Computed values

formula  space group  case  theory  remark  result  experiment
K2SiP2  Ibam  -  HSE06  -  computed smallest direct band-gap energy E_g,dir 2.56 eV; ρ 2.05 g/cm3  -
LuPd  Pnma  spin-restricted  r2SCAN  -  ΔE_f -0.95 eV per atom  -
Ni3PdO4  Pm-3m  -  r2SCAN+U  -  net magnetic moment μ 0.00 μ_B/atom  -
NbCoGe  P4/nmm  -  r2SCAN  -  ΔE_f -0.38 eV per atom  -
SCl3F3  I-4  -  r2SCAN+D4  -  computed smallest direct band-gap energy E_g,dir 2.96 eV  -
CsTl3Te4  I422  -  r2SCAN+rVV10  -  ΔE_f -0.46 eV per atom  -
CdSeO3 (cadmium selenite)  Pnma  -  r2SCANh  -  atomic volume 13.5 A^3/atom  volume 13.43 Å³/atom (298 K, diffraction)
ThRhGe  P-6m2  -  r2SCAN  -  net magnetic moment μ 0.00 μ_B/atom  -
NaLi3MnH6  R-3m  -  r2SCAN  the magnetic order is undecided  maximum magnetic moment on an individual atom 0.74 μB; volume magnetization μ_0M 0.11 T; FM stabilisation energy against the most favourable competing order -2 meV per magnetic atom  -
Rb5Nb4VO15  Pm  -  r2SCAN+rVV10  -  G 30 GPa; Young modulus 76 GPa  -
KCu3Te2  C2/m  -  an optimally tuned hybrid (PBE-based)  -  tuned short-range Fock exchange fraction α 28.9 %; mean-square spread of the Wannier orbital chosen for optimal tuning 3.09 Å²  -
Cs2P4O11  C2  -  r2SCAN  -  ρ 3.19 g/cm3; cohesive energy E_c 5.04 eV per atom  -
KPdF3  Pnma  -  r2SCAN  -  maximum magnetic moment on an individual atom 1.45 μB; volume magnetization μ_0M 0.30 T  -
YNiGe  Imm2  spin-restricted  r2SCAN  -  ρ 6.72 g/cm3; cohesive energy E_c 5.01 eV per atom; total density of states (TDOS) at E_F 0.746 per eV per atom  -
PbCdIn2Te4  I222  -  r2SCAN+rVV10  -  ρ 7.17 g/cm3; energy relative to competing phases 97 meV atom⁻¹; cohesive energy E_c 2.84 eV per atom; total density of states (TDOS) at E_F 0.03 per eV per atom  -
HgAu2SiTe4  I-4  -  r2SCAN+rVV10  -  atomic volume 31.4 A^3/atom  -
SrAu2GeSe4  I222  -  HSE06 under pressure (with r2SCAN+rVV10's cells and pressures)  -  HSE06 band gap volume deformation potential 7.07 eV; HSE06 minimum direct gap deformation potential dE_g^dir/d ln V 7.07 eV  -
CoV3O6  P1  -  r2SCAN+U  -  ρ 5.06 g/cm3; energy relative to competing phases 33 meV atom⁻¹  -
MgAl2H8 (magnesium aluminum hydride)  P1  spin-restricted  vdW-DF-cx  -  ρ 1.32 g/cm3  MgAl2H8 (P-3m1): density 1.1 g/cm³
Pb(BF4)F  P4/nmm  -  r2SCAN  -  ρ 4.11 g/cm3; cohesive energy E_c 4.74 eV per atom  -
NaIn2AlF6  Fm-3m  -  PBE  -  net magnetic moment μ 0.00 μ_B/atom  -
ScCrO4  I41/amd  -  r2SCAN  -  ρ 3.85 g/cm3; cohesive energy E_c 5.84 eV per atom; total density of states (TDOS) at E_F 0.39 per eV per atom  -
YTh2HO5  P3m1  -  PBE  -  atomic volume 14.1 A^3/atom  -
Cr2SiO4  Fddd  -  a test of r2SCAN+U's magnetic order (no splitting calculated)  -  mean altermagnetic spin-splitting energy calculated with the HSE06 hybrid functional 0.000 eV  -
Ni3Al  I4/mmm  -  r2SCAN  -  ρ 7.65 g/cm3; energy relative to competing phases 52 meV atom⁻¹; cohesive energy E_c 4.76 eV per atom; total density of states (TDOS) at E_F 1.25 per eV per atom  Ni3Al (L1_2, Pm-3m): cohesive energy 4.62 eV per atom; Ni3Al (Pm-3m): density 7.5 g/cm³
ordered Cs0.5Rb0.5Cl  P4/mmm  -  r2SCAN  -  high-frequency dielectric constant 2.69  -
Na2NiIO6  C2/c  -  r2SCAN+U  the magnetic order is undecided  net magnetic moment μ 0.10 μ_B/atom  -
ThPd  Pnma  -  r2SCAN  -  ΔE_f -0.77 eV per atom  -
PdIn  P213  -  the RPA on formation and cohesion (on PBEsol's orbitals)  from fcc In  RPA-calculated E_form -0.60 eV per atom  PdIn (Pm-3m): formation enthalpy -122.8 kJ/mol (powder, 320 K, liquid-tin solution calorimetry)
BaCaTiO4  C2/m  -  PBE  -  ΔE_f -2.98 eV per atom  -
KTl2CrF6  Fm-3m  -  r2SCAN  -  ρ 5.99 g/cm3; energy relative to competing phases -18 meV atom⁻¹; cohesive energy E_c 4.05 eV per atom  -
GaOI  Pca21  -  r2SCAN+D4  -  ΔE_f -1.39 eV per atom  -